NpCo2 (Fd-3m): calculated and measured properties

Lattice constant a
- calculated, DFT-PBEsol: 6.786 Å
- expt.: 7.043 Å (powder diffraction)

Volume
- calculated, MACE-MPA-0 (machine-learned potential): 14.48 Å³/atom
- calculated, DFT (LDA): 12.42 Å³/atom
- calculated, DFT-PBEsol: 12.71 Å³/atom
- calculated, DFT-r2SCAN: 12.95 Å³/atom
- calculated, PET-OMat-S (machine-learned potential): 13.68 Å³/atom
- expt.: 14.56 Å³/atom (diffraction)